How well do first-principles methods describe fcc Cu?

Thermal expansion at 300 K. Calculations give 20.2 10⁻⁶/K with fully quasi-harmonic phonons in HSE06 (with r²SCAN's k-mesh correction), 14.7 10⁻⁶/K with r²SCAN, quasi-harmonic to first order, 16.35 10⁻⁶/K with GGA-PBE, 13.23 10⁻⁶/K with LDA, 14.09 10⁻⁶/K with GGA-PBEsol, 18 10⁻⁶/K with first-order quasi-harmonic phonons in HSE06 (with r²SCAN's k-mesh correction), 14.7 10⁻⁶/K with r²SCAN and 15.73 10⁻⁶/K with PET-OMAD-S (machine-learned potential). In the lab it is 17 10⁻⁶/K (mean value), 16.5 10⁻⁶/K (fcc, 293 K) and 16.6 10⁻⁶/K (fcc, 293 K).

Resistivity at 300 K. Calculations give 1.7 μΩ cm with r²SCAN, 1.69 μΩ cm with phonons alone in r²SCAN, at 300 K and 1.664 μΩ cm with GGA-PBEsol. Measurements give 1.7 μΩ cm (fcc, 293 K), 1.72 μΩ cm (OFHC copper), 1.724 μΩ cm (293 K) and 1.678 μΩ cm (polycrystal, 293 K, handbook value).

C12. Calculations give 168.9 GPa with LDA, 122.1 GPa with GGA-PBE, 128.9 GPa with PET-OMat-S (machine-learned potential), 139 GPa with SCAN, 131 GPa with vdW-DF3-opt2, 143.7 GPa with r²SCAN, 127.8 GPa with LAK, 157 GPa with revPBE+D3, 117.4 GPa with MACE-MPA-0 (machine-learned potential), 131 GPa with HSEsol, 145.6 GPa with GGA-PBEsol, 152.2 GPa with r²SCAN+rVV10, 141.7 GPa with SevenNet-l3i5 (machine-learned potential) and 132 GPa with optB86b-vdW. In the lab it is 121.4 GPa (A1, single crystal, 298 K, adiabatic), 120.9 GPa (fcc, 300 K, electromagnetic acoustic resonance), 122.1 GPa (single crystal, 298 K) and 123.9 GPa (single crystal, 293 K, adiabatic).

Melting point. Calculations give 1407 K with GGA-PBEsol. Measurements give 1084.6 °C, or 1357.8 K (cubic) and 1356 K (secondary reference point).

Lattice thermal conductivity at 300 K. Calculations give 17 W/(m K) with r²SCAN. In the lab it is 3.98 W/(cm K), or 398 W/(m K) (thermal conductivity, fcc, 298 K), 401 W/(m K) (thermal conductivity, 300 K, bulk), 393 W/(m K) (thermal conductivity) and 390 W/(m K) (thermal conductivity, 298 K).

Longitudinal speed of sound. Calculations give 5.1 km/s with r²SCAN, 4.671 km/s with RPBE, 4.773 km/s with ADP (force field), 5.157 km/s with PBE+D3(BJ), 4.847 km/s with GGA-PBE, 4.847 km/s with PET-OMat-S (machine-learned potential), 3.565 km/s with GFN1-xTB (tight binding), 5.05 km/s with SCAN, 4.821 km/s with rVV10, 4.856 km/s with MEAM (force field), 5.125 km/s with GGA-PBEsol, 4.818 km/s with PW91, 4.908 km/s with rev-vdW-DF2 and 4.869 km/s with PET-OMAD-S (machine-learned potential). Measurements give 4760 m/s, or 4.76 km/s (fcc), 4759 m/s, or 4.759 km/s (fcc, bulk waves), 4660 m/s, or 4.66 km/s (ultrasonic) and 4560 m/s, or 4.56 km/s.